Crystal	Space group	System	Functional	Remark	Calculated band gap [eV]	measured
CdZn2Te3	C2221	-	r²SCAN	-	1.51	-
RuSn	P213	-	HISS	-	0.61	-
Ga3Al4P6As	R3m	fixed Ga3Al4P6Sb cell	PBEsol	-	1.14	-
SrCaAu2Ga2	P-3m1	-1.5% strain applied along the [1-100] axis	r²SCAN	-	0.00	-
Li2PdF3Br	Amm2	-	OFR2	-	0.00	-
AgNO3	R-3c	-	vdW-DF2	-	0.00	-
Y2TiRh3	P4/mmm	fixed Sc2TiRh3 cell	HISS	-	0.00	-
ordered MgS0.5Te0.5	P3m1	(0001)-plane biaxial strain: +2.25%, cell clamped out of plane	CAM-B3LYP	-	5.03	-
ZrSnC2	P3m1	-	SCAN+rVV10	-	1.77	-
Ba2SrNiO4	C2/c	-	GW (G₀W₀@r2SCAN)	-	2.78	-
ZrTi3Mo6Cr2	R3m	on the lattice of Hf3ZrMo6Cr2	LDA	-	0.00	-
ScZn3	P63/mmc	-	HSE06	-	0.00	-
AlInSbBi	Pmm2	-2.4% biaxial strain in the (010) plane	HSE06	-	0.25	-
Ba2SrAl2As4	C2/m	fixed Ba2CaAl2As4 cell	sX-LDA	-	0.41	-
Ca2La4CoNi3	Cm	biaxial ε∥ = +2%, (001) plane	HSE06	-	0.00	-
ordered Sc0.5Al0.5N	P4/mmm	-	GLLB-SC	-	2.28	-
Nb2WAlC2	P63mc	-	WC	-	0.00	-
VCuZn6	P4/mmm	-	LDA	-	0.00	-
MgYAu2Cd2	P-3m1	-	r2SCAN+rVV10	-	0.00	-
DyVO4	I41/amd	-	HSE06	-	3.90	band gap 3.65 eV (powder, diffuse reflectance)
Sr2Ag2PAs	Amm2	-	HSE06	-	0.61	-
BaAs2N	C2/m	-	r²SCAN	-	0.00	-
stannite Cu2CdSnS4	I-42m	-	revPBE0	-	1.92	band gap 1.37 eV
SbInO3	R3c	-	HSE06	doubtful: this method may have relaxed the cell to another structure than the given one	4.10	-